Calculated properties

Th3Am2O9 (I-4m2) was studied in r2SCAN meta-GGA, where its CBM effective mass equals 20.00 m_e. Within r²SCAN+U shifted to the HSE06 gap, Co₂AgF₆ (P-1) is found to have an index of refraction at 589 nm for light polarized 42° from the c-axis of 0.76, a refractive index at 589 nm in a direction 60° from the b axis of 1.30 and a refractive index at 589 nm in a direction 43° from the b axis of 2.39. Ga₂HgBaCl₈ (R-3) was studied in r²SCAN+rVV10, where its NN Ga–Cl separation equals 2.13 Å, its NN Ba–Cl separation equals 3.10 Å and its NN Hg–Cl separation equals 3.57 Å. Within r²SCAN+rVV10, TcAgTlCl₆ (P-31c) is found to have a CBM effective mass of 5.20 m_e. Within r²SCAN+rVV10, MnNiCuTe₃ (P2₁/m) is found to have a number of electrons in occupied 3d states per Cu atom of 9.7, a normalized first moment of the occupied Cu 3d projected density of states about EF of -3.24 eV, a number of electrons in occupied 3d states per Ni atom of 8.8, a normalized first moment of the occupied Ni 3d projected density of states about EF of -2.08 eV, a number of electrons in occupied 3d states per Mn atom of 5.6 and a normalized first moment of the occupied Mn 3d projected density of states about EF of -3.16 eV. Within r²SCAN+U, Rb2K4Co2O5 (P42/mnm) is found to have an elastic stiffness C11 of 57.4 GPa, an elastic stiffness C12 of 31.5 GPa, an elastic stiffness C13 of 28.5 GPa, an elastic stiffness C33 of 77.4 GPa, an elastic stiffness C44 of 3.4 GPa and an elastic stiffness C66 of 24.6 GPa. TaSbO₄ (Pc) was studied in r2SCAN meta-GGA, where its volume equals 13.7 Å³ per atom. Experimentally, TaSbO4 (Pnna) has a volume of 13.37 Å³/atom (diffraction). Within r2SCAN meta-GGA, ZrPt2Al4 (Pnma) is found to have a CIELAB lightness of 76, a CIELAB a* of 0.00, a b* value of 0.00 and a chroma C* of 0.00.